Simulation summary

Task: estimate the SevenNet-0 (machine-learned potential) result for Ta$_{2}$O$_{5}$ in Pmm2 (remark: doubtful).
Answer: volume 12.8 Å³ per atom
Experimentally, Ta2O5 (Pmmm) has a volume of 12.73 Å³/atom (diffraction).

Q: What does Tersoff (force field) give for SiGe in P3m1 (+3.6% biaxial strain in the (0001) plane, other dimensions held)?
A: The lowest optical phonon at the zone centre (negative if imaginary) is 94.50 cm⁻¹.

Q: What does PBE give for WZrO$_{5}$ in I4mm (under 1.5 GPa)?
A: The volume is 19.4 Å³ per atom.

Q: What does PBEsol give for HfO$_{2}$ in Pca2$_{1}$ (under 9 GPa)?
A: The volume is 10.6 Å³ per atom.
Experimentally, HfO2 (P21/c) at ambient pressure has a volume of 11.53 Å³/atom (diffraction).

Task: estimate the PET-OMAD-S (machine-learned potential) result for ordered Sn$_{2.5}$Ge$_{1.5}$C in I-4m2.
Answer: lowest optical phonon at the zone centre (negative if imaginary) 29.88 cm⁻¹

Task: estimate the PBEsol result for LuInGa2O6 in P-3m1 (on the lattice of ScInGa2O6).
Answer: lowest optical phonon at the zone centre (negative if imaginary) 78.00 cm⁻¹, mean electronic relative permittivity 4.266, long-wavelength refractive index (mean over directions) 2.066 and birefringence (extraordinary less ordinary index) -0.007

Task: estimate the GFN1-xTB (tight binding) result for In3Ga2AsN6 in P3m1.
Answer: bulk modulus 84 GPa

Task: estimate the PBEsol result for ordered Cd$_{0.75}$Zn$_{0.25}$S$_{0.25}$Se$_{0.75}$ in Cm.
Answer: hole mass (harmonic mean over directions) 0.203 m_e

Q: What does PBEsol give for FeCo2Pd in C2/m?
A: The lattice constant a is 4.990 Å, the lattice constant b is 8.416 Å, the lattice constant c is 2.513 Å, the density is 9.674 g/cm³, the mean distance to the nearest neighbour is 2.495 Å and the β of the conventional cell is 114.3 °.

Q: What does PBE give for Tl2AgTiF6 in Fm-3m (+1% biaxial strain in the (001) plane)?
A: The volume is 18.8 Å³ per atom.

Q: What does PET-OMat-S (machine-learned potential) give for ordered Ga$_{0.5}$Al$_{0.5}$As in P3m1?
A: The shear modulus (Hill average) is 39.38 GPa, the Young's modulus (Hill average) is 97.80 GPa, the elastic constant C11 is 120.3 GPa, the elastic constant C12 is 41.98 GPa, the elastic constant C13 is 26.43 GPa and the elastic constant C33 is 137.6 GPa.

Q: What does PBE give for Zr$_{2}$LiS$_{4}$ in C2/m?
A: The volume is 20.8 Å³ per atom.

Q: What does revPBE+D3(BJ) give for AlCu$_{2}$LaO$_{4}$ in C2/m (under 10 GPa)?
A: The computed band gap is 1.42 eV.

Q: What does rigid-ion Morse (force field) give for TiSr$_{2}$GeO$_{6}$ in Fm-3m?
A: The bulk modulus is 184 GPa.

Q: What does PBEsol give for InScAlN3 in P3m1?
A: The volume is 13.3 Å³ per atom.

Task: estimate the PBEsol result for TaMgO$_{3}$ in Pm-3m.
Answer: volume 12.5 Å³ per atom

Q: What does MACE-MPA-0 (machine-learned potential) give for Ni2Fe2N in P4/mmm?
A: The bulk modulus is 179 GPa.

Task: estimate the PBE+D3(BJ) result for ordered W$_{0.75}$Mo$_{0.25}$Te$_{2}$ in Pm (-2% axial strain in the [100] direction).
Answer: volume 24.5 Å³ per atom

Q: What does r2SCAN give for ordered Hf$_{1.5}$Ti$_{0.5}$AlC in P3m1 (ε$_{biax}$ = +1.5% in the (10-10) plane, all other strains zero)?
A: The density of states within about 0.2 eV of the Fermi level is 0.301 states/eV per atom and the mean in-plane stress, positive in tension is 5.057 GPa.

Q: What does SevenNet-0 (machine-learned potential) give for bismoclite (BiOCl)?
A: The formation energy is -1.33 eV per atom.
Measurements on BiOCl (P4/nmm) find a formation enthalpy of -366.9 kJ/mol (tetragonal, 298 K).

Task: estimate the CHGNet 0.3.0 (machine-learned potential) result for CrCuBaYO$_{5}$ in P4mm.
Answer: volume 13.2 Å³ per atom

Q: What does SevenNet-0 (machine-learned potential) give for Al$_{8}$Cu$_{3}$Co in C2?
A: The volume is 14.6 Å³ per atom.

Q: What does PBEsol give for a sheet of HfSn2S5Se?
A: The lattice constant a is 3.650 Å, the lattice constant b is 19.04 Å, the mean distance to the nearest neighbour is 2.553 Å, the height between the outermost atoms is 3.090 Å, the shortest distance from Sn to its first shell of neighbours is 2.548 Å and the longest distance from Sn to its first shell of neighbours is 2.662 Å.

Q: What does PET-MAD-S 1.6 (machine-learned potential) give for AuPb4 in Ccce?
A: The volume is 29.6 Å³ per atom.